## C3H5AuClN [P21/m]
rVV10 results
hole conductivity effective mass (directional harmonic mean): 3.311 mₑ
arithmetic mean of the Voigt and Reuss shear moduli: 4.43 GPa
Hill Young's modulus EH: 11.95 GPa
ν_VRH: 0.348

## Sr2ZnO2Cl2 [C2/m]
mBJ results
remark: doubtful
hole conductivity effective mass (directional harmonic mean): 3.284 mₑ

## K2CaSnSe4 [P2/m]
DFT (r2SCAN) results
remark: doubtful: the gap is so narrow that the bands may be inverted
hole conductivity effective mass (directional harmonic mean): 0.390 mₑ

## CsSc5S8 [C2/m]
DFT (r2SCAN) results
hole conductivity effective mass (directional harmonic mean): 0.632 mₑ

## A-type Y2O3 [P-3m1], -2.4% uniaxial strain along [1-100]
DFT (r2SCAN) results
hole conductivity effective mass (directional harmonic mean): 0.943 mₑ
strain energy per atom: 2.555 meV/atom
σ (uniaxial, tension positive): -2.577 GPa

## strontium tin oxide [Imma], +2.4% axial strain in the [010] direction
GLLB-SC results
remark: doubtful
hole conductivity effective mass (directional harmonic mean): 1.991 mₑ

## layered hexagonal MgMoN2, +3% biaxial (0001) strain at constant perpendicular cell length
DFT-PBEsol results
remark: doubtful: the gap is so narrow that the bands may be inverted
hole conductivity effective mass (directional harmonic mean): 0.392 mₑ

## NaMnBi [P4/nmm]
DFT (r2SCAN) results
hole conductivity effective mass (directional harmonic mean): 0.284 mₑ
largest local spin magnetic moment μ_spin: 4.213 Bohr magnetons
measured: ordered moment 4.5 μB (powder, for Mn, 16 K, neutron diffraction)

## neon [Fm-3m]
HSE06+D3 results
remark: doubtful: two programs disagree under rVV10
hole conductivity effective mass (directional harmonic mean): 5.587 mₑ

## HfSnPtS6 [P3m1]
DFT (LDA) results
hole conductivity effective mass (directional harmonic mean): 1.293 mₑ

## C6H10N4O [P-1], under an applied pressure of 0.5 GPa
rVV10 results
remark: doubtful: two programs disagree under rVV10
hole conductivity effective mass (directional harmonic mean): 5.769 mₑ

## ZnAc2O4 [I4/mmm], +1% biaxial strain in the (001) plane
AK13 results
hole conductivity effective mass (directional harmonic mean): 0.777 mₑ

## YScIn2N4 [I-4m2]
DFT (LDA) results
hole conductivity effective mass (directional harmonic mean): 0.764 mₑ

## cadmium diphosphide [Pna2_1], biaxial ε∥ = +1%, (100) plane
DFT-PBEsol results
hole conductivity effective mass (directional harmonic mean): 0.547 mₑ
strain energy per atom: 1.298 meV/atom
⟨σ∥⟩ (tension positive): 0.919 GPa

## C4H10N12O8 [C2/c]
PBEsol+D3(BJ) results
remark: doubtful: the k-points may have missed a band edge, or a crossing of bands
hole conductivity effective mass (directional harmonic mean): 2.518 mₑ

## Mg5BeSSe5 [R3]
DFT (LDA) results
hole conductivity effective mass (directional harmonic mean): 0.570 mₑ